According to HSE06, a neutral O vacancy in BeO (P42/mnm) (32-atom cell) has a computed widest gap near the Fermi level of 5.771 eV and a computed gap between filled and empty levels of 5.771 eV. In the lab, undoped BeO (wurtzite, P63mc) shows a band gap of 10.6 eV.

According to PBE, HoN (holmium(III) nitride) (#225) (remark: not the ground state) has a magnetic moment of 2.00 μB/atom. As measured, HoN (Fm-3m) has a saturation moment per atom of 4.6 μB (0 K).

According to HSE06, CuC₂N₂S₂ (#2) (remark: not the ground state) has a magnetic moment of 0.14 μB/atom.

At the PBE level, the (100) AuGa surface (#62) (15.5 Å thick film) shows a mean distance to the nearest neighbour of 2.639 Å, a distance between the film's outermost nuclei of 14.36 Å and a shortest distance between two atoms of 2.616 Å.

According to LDA, the (112̄0) GePbCSn surface (#156) (4.0 Å thick film) has an ionization potential of 4.67 eV.

At the r2SCAN level, a neutral carbon monovacancy in ScNbC₂ (#166) (biaxial ε∥ = -0.5% in (0001) ({111} in cubic indices), 28 atoms/cell, μi from the pure elements) shows a formation energy of 0.61 eV.

At the LDA level, a freestanding sheet of Fe₂SSe (#99) (2-layer slab) (remark: doubtful) shows a work function of 5.06 eV.

At the PET-OMat-S (machine-learned potential) level, the (112̄0) In₂GaAlN₄ surface (#156) (6.7 Å thick film) shows a surface energy of 1.27 J/m2.

At the rev-vdW-DF2 level, a neutral tellurium monovacancy (site 1 of 4) in hexagonal GST147 (#164) (periodic cell with 36 atoms) shows a computed gap between filled and empty levels of 0.085 eV.

According to vdW-DF-cx, a scandium dopant on a gallium site (site 2 of 2) in MgGa₂GeN₄ (#82) (site fraction 1/10) (remark: doubtful: it includes the strain energy of another functional's geometry) has a substitution energy of -2.08 eV.

At the PBE level, In₂PAs (#122) (remark: doubtful) shows a shear modulus (Hill average) of 26.31 GPa, a Young's modulus (Hill average) of 67.82 GPa, an elastic constant C11 of 76.95 GPa, an elastic constant C12 of 41.63 GPa, an elastic constant C13 of 42.02 GPa and an elastic constant C33 of 76.88 GPa.

At the PBEsol level, the (111) L12 AuCu₃ surface (#221) (6.5 Å thick film) (remark: doubtful: the k-mesh, or the interpolation on it, may be too coarse) shows a density of states within about 0.2 eV of the Fermi level of 0.509 states/eV per atom.